Formula, Space group, System, Theory, Remark, Volume [Å³ per atom], experiment
W3Mo2N5, Cm, -, DFT-r2SCAN, -, 10.2, -
SnSi₂O₆, "C222, No. 21", -, PW91, -, 16.5, -
WNbS₂Se₂, "P3m1, No. 156", -, r2SCAN+D3(BJ), -, 19.9, -
ScY₃O₆, "P3m1, No. 156", -, DFT-r2SCAN, -, 12.9, -
Sr₃AsSb, "Pm3̄m, No. 221", at 1 GPa, revTPSS, -, 38.3, -
CdBiS2Br, C2/m, -, PET-OMAD-S (machine-learned potential), -, 24.3, "volume 24.94 Å³/atom (293 K, diffraction)"
SnSi₄C₅, "P3m1, No. 156", -1% uniaxial deformation along [11̄00], PET-MAD-S 1.6 (machine-learned potential), -, 11.4, -
hexagonal close-packed Os, -, at 5 GPa, DFT-PBE, -, 14.0, Os (P63/mmc) at ambient pressure: volume 13.98 Å³/atom (diffraction)
PbGeO₂, "P4/nmm, No. 129", -, rev-vdW-DF2, -, 17.6, -
LaRbF₄, "R3̄m, No. 166", (0001) plane strained biaxially by +1.6%, MACE-MPA-0+D3(BJ) (machine-learned potential), -, 19.9, "unstrained LaRbF4 (Pnma): volume 16.84 Å³/atom (295 K, diffraction)"
PtCo3Si4, Pm, -, PET-OMat-S (machine-learned potential), -, 12.7, -
Mn₄TaSc, "P6̄m2, No. 187", -, PET-OMat-S (machine-learned potential), -, 13.4, -
B₂NP, "P6̄m2, No. 187", -, r2SCAN+rVV10, -, 13.2, -
ZrSiC₂, "P3m1, No. 156", (0001) plane strained biaxially by -2%, DFT-PBE, -, 13.1, -
TiPbLiH₆, "F4̄3m, No. 216", -, PET-OMat-S (machine-learned potential), -, 11.7, -
PtGe₂, "Cmce, No. 64", -, DFT-r2SCAN, -, 17.5, PtGe2 (Pnnm): volume 17.39 Å³/atom (diffraction)
Ti₂La₂O₇ pyrochlore, -, -3% uniaxial deformation along [110], PET-OMAD-S (machine-learned potential), -, 12.7, unstrained Ti2La2O7 (P21): volume 12.65 Å³/atom (diffraction)
CdPbS₂, "P3m1, No. 156", at 1 GPa, DFT-PBE, -, 30.0, -
ZnCoTe₂, "P3̄m1, No. 164", -1.5% uniaxial deformation along [112̄0], DFT-PBEsol, -, 19.6, -
zinc-blende InP, F-43m, -1.2% biaxial strain in the (110) plane, PET-MAD-S 1.6 (machine-learned potential), -, 25.3, unstrained InP (F-43m): volume 25.03 Å³/atom (diffraction)
orthorhombic CaBr₂, -, -, DFT-r2SCAN, -, 33.1, volume 32.74 Å³/atom (diffraction)
TaFeBa₂O₆, "P4/mmm, No. 123", -, DFT-PBE, not the ground state, 13.8, -
La₈Se, "P6̄2m, No. 189", -, PET-OMAD-S (machine-learned potential), -, 32.5, -
orthorhombic SnSe, "Pnma, No. 62", +2.25% uniaxial deformation along [010], DFT (LDA), -, 25.3, unstrained SnSe (Fm-3m): volume 27.27 Å³/atom (diffraction)